Calculated properties

At the PBE+U level, VCr₂O₆ [P4₂/mnm, no. 136] shows a cell length a of 4.561 Å and a c lattice constant of 8.837 Å.

At the PBE level, a free-standing 2D crystal of Ge₂SiP₃ shows a cell length a of 3.616 Å, a unit cell dimension b of 21.13 Å, a mean nearest-neighbor separation of 2.329 Å, an out-of-plane distance between the outermost atoms of 4.913 Å, a d_min(Ge–first shell) of 2.358 Å and a distance from Ge to its farthest first-shell neighbor of 2.477 Å.

In the lab, Mo3Ga (Pm-3n) shows a = 4.944 Å (A15). At the PBE level, A15 Mo3Ga [Pm-3n] shows a cell length a of 4.967 Å, a calculated density of 9.690 g/cm³, a mean nearest-neighbor separation of 2.557 Å, a d_min(Ga–first shell) of 2.777 Å and a distance from Ga to its farthest first-shell neighbor of 2.777 Å.

According to PBE, TiSnO₄ [I-4m2, no. 119] has a cell length a of 3.885 Å, a c lattice constant of 10.39 Å, a calculated density of 4.880 g/cm³ and a mean nearest-neighbor separation of 2.004 Å.

At the rev-vdW-DF2 level, SnZrWSe₆ [P3m1, no. 156] (P = 6 GPa) shows a cell length a of 3.575 Å, a c lattice constant of 17.25 Å, a calculated density of 7.549 g/cm³, a mean nearest-neighbor separation of 2.617 Å, a d_min(Zr–first shell) of 2.639 Å and a distance from Zr to its farthest first-shell neighbor of 2.647 Å.

According to PBEsol, InCu₇O₄ [C2/m, no. 12] has a cell length a of 6.283 Å, a unit cell dimension b of 5.912 Å, a c lattice constant of 9.130 Å, a calculated density of 6.221 g/cm³, a mean nearest-neighbor separation of 1.877 Å and a β angle of the conventional unit cell of 101.0 °.

At the PBEsol level, LuSi2NbO8 [I-4m2] shows a cell length a of 6.592 Å, a c lattice constant of 5.926 Å, a calculated density of 5.829 g/cm³, a mean nearest-neighbor separation of 1.714 Å, a d_min(Lu–first shell) of 2.154 Å and a distance from Lu to its farthest first-shell neighbor of 2.318 Å.

At the PBE+D3(BJ) level, BiSb3Te6 [Cm] (-1.2% biaxial strain in the (100) plane) shows a cell length a of 20.38 Å, a unit cell dimension b of 4.248 Å, a c lattice constant of 7.367 Å, a calculated density of 7.025 g/cm³, a mean nearest-neighbor separation of 3.024 Å and a d_min(Bi–first shell) of 3.058 Å.

When unstrained Na4SnS4 (P-421c) is measured, a = 7.842 Å (single crystal, 296 K, single-crystal X-ray diffraction). When unstrained Na4SnS4 (tetragonal, P-421c) is measured, the density is 2.64 g/cm³ (experimental density). At the PBE level, Na4SnS4 [P-421c] (+2% uniaxial strain along [110]) shows a cell length a of 8.011 Å, a c lattice constant of 6.962 Å, a calculated density of 2.519 g/cm³, a mean nearest-neighbor separation of 2.602 Å, a d_min(S–first shell) of 2.430 Å and a distance from S to its farthest first-shell neighbor of 2.430 Å.

At the PBEsol level, MnFe2Ga [I4/mmm] (+2.25% biaxial strain in the (001) plane) shows a cell length a of 3.971 Å, a c lattice constant of 5.732 Å, a calculated density of 8.691 g/cm³, a mean nearest-neighbor separation of 2.449 Å, a d_min(Fe–first shell) of 2.449 Å and a distance from Fe to its farthest first-shell neighbor of 2.449 Å.

At the r²SCAN level, Na₆AsPO₈ [P23, no. 195] (P = 7.5 GPa) shows a cell length a of 5.757 Å, a calculated density of 3.236 g/cm³, a mean nearest-neighbor separation of 1.834 Å, a d_min(As–first shell) of 1.689 Å, a distance from As to its farthest first-shell neighbor of 1.689 Å and a relative volume change of -9.721 %.

Experimentally, PbI2 (P-3m1) has a = 4.54 Å and a density of 6.16 g/cm³ (2H). According to PBE+D3(BJ), 2H-PbI₂ [P-3m1, no. 164] has a cell length a of 4.559 Å, a c lattice constant of 6.973 Å, a calculated density of 6.100 g/cm³, a mean nearest-neighbor separation of 3.240 Å, a d_min(Pb–first shell) of 3.240 Å and a distance from Pb to its farthest first-shell neighbor of 3.240 Å.

At the PBEsol level, MgZnSiO₄ [Imma, no. 74] ((001) in-plane biaxial strain of +1.6%) shows a cell length a of 5.719 Å, a unit cell dimension b of 5.851 Å, a c lattice constant of 8.368 Å, a calculated density of 4.312 g/cm³, a mean nearest-neighbor separation of 1.859 Å and a d_min(Zn–first shell) of 2.046 Å.

In experiments on unstrained Ge2Bi2Te5 (trigonal, P-3m1), the density is 7.244 g/cm³ (calculated from lattice parameters). According to PBE, Ge₂Bi₂Te₅ [Cm, no. 8] ((100) in-plane biaxial strain of +2%) has a cell length a of 13.97 Å, a unit cell dimension b of 6.338 Å, a c lattice constant of 9.954 Å, a calculated density of 6.368 g/cm³, a mean nearest-neighbor separation of 2.877 Å and a d_min(Te–first shell) of 2.741 Å.

At the PBEsol level, HfTi₄V₂N₇ [R3m, no. 160] ((0001) in-plane biaxial strain of -2.25%) shows a cell length a of 2.920 Å, a c lattice constant of 51.78 Å, a calculated density of 7.425 g/cm³, a mean nearest-neighbor separation of 2.076 Å, a d_min(Hf–first shell) of 2.184 Å and a distance from Hf to its farthest first-shell neighbor of 2.184 Å.

At the PBE level, CaPbZr2O6 [Pmm2] shows a cell length a of 4.090 Å, a unit cell dimension b of 8.218 Å, a c lattice constant of 4.380 Å, a calculated density of 5.930 g/cm³ and a mean nearest-neighbor separation of 2.114 Å.